Crystal & Space group & Case & Functional & Remark & Result & expt. \\
\hline
InGaZnO4 & R3m & - & HSEsol & - & calculated smallest direct gap 2.883 eV & InGaZnO4 (R-3m): band gap = 3.5 eV (single crystal) \\
Sr2ZrTiO6 & Fm-3m & +3% uniaxial strain along [111] & DFT (PBEsol) & - & lattice constant a 8.053 Å; density 5.223 g/cm³; mean distance to the nearest neighbour 2.138 Å; shortest distance from Zr to its first shell of neighbours 2.072 Å; longest distance from Zr to its first shell of neighbours 2.072 Å; mean transverse strain -0.858 % & - \\
Bi$_{2}$AuAgK$_{4}$ & C2/m & +0.5% biaxial strain in the (100) plane & r2SCAN meta-GGA & - & volume 36 Å³ per atom & - \\
PdCrO2 & C2/m & -1.5% uniaxial strain along [010] & DFT-LDA & - & largest spin moment on one atom 2.457 μB & unstrained PdCrO2 (delafossite, R-3m): ordered moment = 2.2 μB (single crystal, for Cr, 2 K, single-crystal neutron diffraction) \\
ScPb2NbO6 & Amm2 & -4.5% biaxial strain in the (100) plane, other dimensions held & DFT (PBE) & - & energy relative to the unstrained cell 44.21 meV/atom; mean in-plane stress, positive in tension -12.49 GPa & - \\
Au4In7Bi & Amm2 & +0.8% biaxial strain in the (100) plane & DFT (PBEsol) & - & density of states within about 0.4 eV of the Fermi level 0.356 states/eV per atom & - \\
NbHfPb$_{2}$O$_{6}$ & P4/mmm & +1% uniaxial strain along [001], other dimensions held & DFT (PBEsol) & - & mean distance to the nearest neighbour 2.204 Å; shortest distance from O to its first shell of neighbours 2.024 Å; longest distance from O to its first shell of neighbours 2.102 Å & - \\
Ga2PAs & Cm & - & HSE06 hybrid DFT & - & calculated band gap 1.7 eV & Ga2PAs (alloy, F-43m): band gap = 2.0 eV (300 K) \\
SnLi$_{8}$O$_{6}$ & R-3 & - & DFT (PBEsol) & - & lowest optical phonon at the zone centre (negative if imaginary) 194.1 cm⁻¹ & - \\
AlInSb$_{2}$ & P-4m2 & +2.4% uniaxial strain along [001], other dimensions held & PBE0 & - & calculated smallest direct gap 1.731 eV & - \\
VTiHf$_{2}$N$_{4}$ & Cmmm & - & DFT (PBEsol) & - & longest distance from Hf to its first shell of neighbours 2.178 Å & - \\
CdI2-type SnSe$_{2}$ & - & - & PET-MAD-S 1.6+D3(BJ) (machine-learned potential) & - & volume 26 Å³ per atom & volume = 25.64 Å³/atom (diffraction) \\
AlCu$_{2}$Ag$_{2}$ & R3m & +3.6% uniaxial strain along [0001] & BLYP & - & calculated band gap 0.0 eV & - \\
PdPtSi$_{2}$ & Pmn2$_{1}$ & -3% uniaxial strain along [100] & r2SCAN meta-GGA & - & volume 15 Å³ per atom & - \\
GaInCd$_{2}$O$_{5}$ & P6$_{3}$/mmc & +0.8% biaxial strain in the (10-10) plane & DFT (PBE) & - & volume 14 Å³ per atom & - \\
Cu$_{11}$Ag$_{3}$Co$_{2}$ & P3m1 & -0.8% uniaxial strain along [0001] & DFT-LDA & - & net moment 0.2 μB per atom & - \\
WSiC$_{2}$ & R3m & - & PW91 & - & density of states within about 0.2 eV of the Fermi level 0.393 states/eV per atom; mean Fermi velocity 3.354 10⁵ m/s & - \\
orthorhombic ZnGeN2 & Pna21 & - & PBE0@PBE & - & calculated band gap 4.0 eV & band gap = 3.3 eV (orthorhombic, direct) \\
MoW$_{3}$S$_{2}$Se$_{6}$ & P3m1 & +0.8% biaxial strain in the (0001) plane & GLLB-SC & - & hole mass (harmonic mean over directions) 1.128 m_e & - \\
GaCa$_{4}$LiAs$_{4}$ & Cm & - & HSE06@PBE & - & calculated smallest direct gap 0.797 eV & - \\
Ga$_{2}$InP$_{2}$As & Imm2 & +2.4% uniaxial strain along [100], other dimensions held & DFT (PBE) & - & energy relative to the unstrained cell 5.045 meV/atom; uniaxial stress, positive in tension 2.771 GPa & - \\
NiIrGeSi & Pmc2$_{1}$ & - & MACE-MPA-0 (machine-learned potential) & - & lowest optical phonon at the zone centre (negative if imaginary) 88.54 cm⁻¹ & - \\
NaFeSn2O6 & C2/c & - & r2SCAN meta-GGA & not the ground state; doubtful & hole mass (harmonic mean over directions) 2.139 m_e & - \\
VTaC$_{2}$ & R-3m & - & WC & - & energy of formation -0.6 eV per atom & - \\